First-principles data

According to r2SCAN, fluorite-type LaH2 in Fm-3m, No. 225 has a unit-cell parameter a of 5.666 angstrom, a mass density of 5.145 g/cm³, a nearest-neighbor distance averaged over all atoms of 2.454 angstrom, a minimum first-shell coordination distance d_min of La of 2.454 angstrom and a longest La–neighbour distance in the first coordination sphere of 2.454 angstrom. Experimentally, LaH2 (Fm-3m) has a = 5.658 Å (diffraction) and a density of 5.14 g/cm³ (fcc).
According to r2SCAN, Ag2HgBr2I2 in P1, No. 1 ((010)-plane biaxial strain: -0.75%) has a unit-cell parameter a of 6.011 angstrom, a cell parameter along the b axis of 6.430 angstrom, a unit-cell parameter c of 7.595 angstrom, a mass density of 5.631 g/cm³, a nearest-neighbor distance averaged over all atoms of 2.723 angstrom and a minimum first-shell coordination distance d_min of Ag of 2.694 angstrom.
At the r2SCAN level, Ge4SSeTe2 in R3m, No. 160 (at 1.5 GPa) shows a unit-cell parameter a of 4.005 angstrom, a unit-cell parameter c of 41.46 angstrom, a mass density of 5.680 g/cm³, a nearest-neighbor distance averaged over all atoms of 2.692 angstrom, a minimum first-shell coordination distance d_min of Ge of 2.576 angstrom and a longest Ge–neighbour distance in the first coordination sphere of 3.192 angstrom.
At the PBEsol level, GaAl2PSb2 in Imm2, No. 44 shows a unit-cell parameter a of 4.182 angstrom, a cell parameter along the b axis of 12.54 angstrom, a unit-cell parameter c of 5.905 angstrom, a mass density of 4.271 g/cm³ and a nearest-neighbor distance averaged over all atoms of 2.469 angstrom.
According to r2SCAN, YScCu2Ga2 in P-3m1 has a unit-cell parameter a of 4.258 angstrom, a unit-cell parameter c of 6.790 angstrom, a mass density of 6.235 g/cm³, a nearest-neighbor distance averaged over all atoms of 2.632 angstrom, a minimum first-shell coordination distance d_min of Ga of 2.459 angstrom and a longest Ga–neighbour distance in the first coordination sphere of 2.459 angstrom.
According to r2SCAN, LiGaS2 in P-4m2, No. 115 has a unit-cell parameter a of 3.704 angstrom, a unit-cell parameter c of 5.737 angstrom, a mass density of 2.970 g/cm³ and a nearest-neighbor distance averaged over all atoms of 2.319 angstrom. In experiments on LiGaS2 (Pna21), the density is 2.94 g/cm³ (calculated X-ray density).
At the r²SCAN+rVV10 level, Hf2TiS3Se3 in R3, No. 146 shows a unit-cell parameter a of 6.278 angstrom, a unit-cell parameter c of 18.01 angstrom, a mass density of 5.979 g/cm³ and a nearest-neighbor distance averaged over all atoms of 2.510 angstrom.
At the r2SCAN level, MgAg2SnSe4 in I-42m, No. 121 shows a unit-cell parameter a of 5.940 angstrom, a unit-cell parameter c of 12.43 angstrom, a mass density of 5.107 g/cm³ and a nearest-neighbor distance averaged over all atoms of 2.587 angstrom.
According to r2SCAN, In5NP3As in Imm2, No. 44 (-3% [100] uniaxial strain) has a unit-cell parameter a of 4.096 angstrom, a cell parameter along the b axis of 3.972 angstrom, a unit-cell parameter c of 28.96 angstrom, a mass density of 5.329 g/cm³, a nearest-neighbor distance averaged over all atoms of 2.452 angstrom and a minimum first-shell coordination distance d_min of N of 2.253 angstrom.
At the HSE06 level, SiGe3O8 in P-4, No. 81 ((001)-plane biaxial strain: +1.2%) shows a unit-cell parameter a of 5.120 angstrom, a unit-cell parameter c of 7.492 angstrom, a mass density of 3.162 g/cm³, a nearest-neighbor distance averaged over all atoms of 1.689 angstrom, a minimum first-shell coordination distance d_min of Si of 1.623 angstrom and a longest Si–neighbour distance in the first coordination sphere of 1.623 angstrom.
At the r2SCAN level, Ta2Nb2AsP3 in Pmm2, No. 25 shows a unit-cell parameter a of 3.351 angstrom, a cell parameter along the b axis of 3.368 angstrom, a unit-cell parameter c of 11.51 angstrom, a mass density of 9.144 g/cm³ and a nearest-neighbor distance averaged over all atoms of 2.543 angstrom.
At the r2SCAN level, Sn2OFBr in Cmme, No. 67 shows a unit-cell parameter a of 5.683 angstrom, a cell parameter along the b axis of 12.61 angstrom, a unit-cell parameter c of 5.717 angstrom, a mass density of 5.712 g/cm³, a nearest-neighbor distance averaged over all atoms of 2.487 angstrom and an average distance between Br and its 6 nearest neighbours of 3.346 angstrom.
At the r2SCAN level, Cu2CdPbS2Te2 in Fmm2, No. 42 (at 2 GPa) shows a unit-cell parameter a of 8.359 angstrom, a cell parameter along the b axis of 8.285 angstrom, a unit-cell parameter c of 11.78 angstrom, a mass density of 6.239 g/cm³, a nearest-neighbor distance averaged over all atoms of 2.434 angstrom and a ⟨dNN⟩ (Pb site, 4-fold coordination) of 2.739 angstrom.
According to PBEsol, Zr3PtAl3Si2 in P-62m has a unit-cell parameter a of 6.700 angstrom, a unit-cell parameter c of 3.880 angstrom, a mass density of 6.670 g/cm³ and a nearest-neighbor distance averaged over all atoms of 2.636 angstrom.
According to PBEsol, TaNb in Cmmm, No. 65 has a unit-cell parameter a of 3.272 angstrom, a cell parameter along the b axis of 4.648 angstrom, a unit-cell parameter c of 4.632 angstrom, a mass density of 12.91 g/cm³ and a nearest-neighbor distance averaged over all atoms of 2.835 angstrom.
According to r2SCAN, Ta3Pd2 in I4/mmm has a unit-cell parameter a of 3.276 angstrom, a unit-cell parameter c of 15.56 angstrom, a mass density of 15.03 g/cm³, a nearest-neighbor distance averaged over all atoms of 2.742 angstrom and an average distance between Ta and its 14 nearest neighbours of 2.991 angstrom.